{"formula": "Mg4Bi2O", "sg": "I4/mmm", "xc": "r2SCAN+rVV10", "remark": "doubtful: the gap is so narrow that the bands may be inverted", "reciprocal of the direction-averaged inverse hole effective mass [m₀]": 0.276}
{"formula": "MnP-type nickel germanide", "case": "(010) in-plane biaxial strain of +0.8%", "xc": "r²SCAN", "a [Å]": 5.325, "b [Å]": 3.427, "c [Å]": 5.857, "ρ [g/cm^3]": 8.161, "average nearest-neighbor distance [Å]": 2.329, "min. Ge–1NN distance [Å]": 2.329, "experiment": "NiGe (Pnma): a = 5.381, b = 3.428, c = 5.811 Å (on the paper's own axes)"}
{"formula": "Rh2CdSn3", "sg": "Fmmm", "xc": "HSE06", "DOS within ~0.2 eV of EF [states/eV per atom]": 0.419}
{"formula": "HgNaSbS₄", "sg": "I4̄, tetragonal", "case": "at the lattice parameters of NaHgPS₄", "xc": "r²SCAN", "low-frequency dielectric constant": 11.2}
{"formula": "Mg₄CsPAs₂", "sg": "P4/mmm, tetragonal", "xc": "MACE-MPA-0 (machine-learned potential)", "volume [A^3/atom]": 26.9}
{"formula": "NiRh₂InC", "sg": "P4/mmm, tetragonal", "xc": "HSE06", "theoretical E_gap [eV]": 0.00}
{"formula": "TiSrF₅", "sg": "C2/c, monoclinic", "xc": "HSE06", "Sr–neighbour distance averaged over the 7 closest atoms [Å]": 2.479}
{"formula": "BaPdCdGa", "sg": "R3m", "case": "+1% uniaxial strain along [0001]", "xc": "HSE06", "theoretical E_gap [eV]": 0.00}